orthorhombic ScInN₂ (Pmn2₁), +2.4% axial strain along [001] at fixed cross-section by PBEsol -> static dielectric constant ε_0 13
Hg6SSe5 (P3m1), on the lattice of Cd6SSe5 by HSE06+D3(BJ) -> theoretical band gap 0.0 eV
GeSi2 (P3m1) by HSE06 -> theoretical band gap 1.3 eV
B1 RbCl, biaxially strained by +3% in the (001) plane by PBEsol -> elastic strain energy 6.825 meV atom⁻¹, avg. in-plane stress (+ = tension) 1.024 GPa
orthorhombic Pb₂ZrTiO₆ (Pmm2) by PBEsol (remark: doubtful) -> electron band mass 0.98 m_0
tetragonal Sc₃In₂N₅ (I4/mmm) by rVV10 -> theoretical band gap 0.5 eV
tetragonal Fe₂Pd₃Ag₃ (P4mm), lattice parameters set to Fe₂Co₃Ag₃ values by PBE (remark: doubtful) -> density of states N(E) averaged over approximately E_F ± 0.2 eV 1.085 states/eV per atom, electron spin polarization in an energy window around E_F -73.59 %
monoclinic Ti₃CN₂ (P2₁/m), biaxially strained by -3% in the (001) plane by PBE -> lattice parameter a 5.084 Å, unit-cell edge length b 2.930 Å, c-axis lattice parameter 7.534 Å, mass per unit volume 5.433 g/cm^3, average nearest-neighbor distance 2.096 Å, shortest Ti–neighbor distance in the first coordination shell 2.090 Å
TiZrGeSi3 (C222) by PBEsol -> lattice parameter a 4.963 Å, unit-cell edge length b 8.795 Å, c-axis lattice parameter 8.497 Å, mass per unit volume 5.301 g/cm^3, average nearest-neighbor distance 2.610 Å
In2TeP (Imma), at 4 GPa by LDA -> V/N 23 Å³/atom
cubic TiSiO₄ (F4̄3m) by PBE (remark: doubtful) -> mean distance between the titanium site and the 4 closest atoms 1.811 Å
Cs5Cl4I (P4/mmm) by PBE -> C33 24.56 GPa, C44 2.58 GPa
orthorhombic Nb₂MoSi₆ (C222) by PBEsol -> density of states N(E) averaged over approximately E_F ± 0.2 eV 0.338 states/eV per atom
cubic perovskite CsPbBr₃ by RPBE -> V/N 46 Å³/atom; vs experimental value: volume = 40.45 Å³/atom (diffraction)
tetragonal MoO₂, under uniaxial strain of -2% in the [110] direction by MACE-MPA-0 (machine-learned potential) -> V/N 12 Å³/atom; vs experimental value: unstrained MoO2 (P42/mnm): volume = 11.02 Å³/atom (diffraction)
trigonal WVS₂Te₂ (P3m1), biaxially strained by +4.5% in the (0001) plane by PBE+D3(BJ) -> net magnetization 0.1 Bohr magnetons per atom
tetragonal MnCoNi₄Al₄ (P4mm) by SevenNet-0 (machine-learned potential) -> C44 68.98 GPa
MnP-type PdSi (Pnma), +2.4% biaxial strain parallel to (010), zero out-of-plane strain by PBEsol -> average nearest-neighbor distance 2.463 Å, shortest Pd–neighbor distance in the first coordination shell 2.463 Å, maximum distance from Pd to its first-shell neighbors 2.954 Å
rhombohedral HfZrCN (R3m) by LDA -> theoretical band gap 0.0 eV
cubic TiMoRe₂ (Fm3̄m) by PET-OMat-S (machine-learned potential) -> V/N 15 Å³/atom
Mn3Co2PtGe6 (Cmmm) by PET-OMat-S (machine-learned potential) -> G_H 74.26 GPa, Young's modulus E in the Hill approximation 190.6 GPa, Poisson's ratio from the Hill-averaged bulk and shear moduli 0.283, aggregate compressional wave velocity V_P 5.441 km s⁻¹, polycrystalline shear wave velocity 2.993 km s⁻¹, Debye characteristic temperature from elastic data 400.5 K
cubic Sn₃SiC₄ (P4̄3m), biaxially strained by +1.2% in the (001) plane by optB86b-vdW -> V/N 15 Å³/atom
monoclinic YSc₅N₆ (P2/m) by LAK -> harmonic mean of the directional hole effective masses 0.360 m_0
B2 TiRh by r2SCAN -> density of states N(E) averaged over approximately E_F ± 0.2 eV 1.384 states/eV per atom, ⟨v_F⟩ 3.616 10⁵ m/s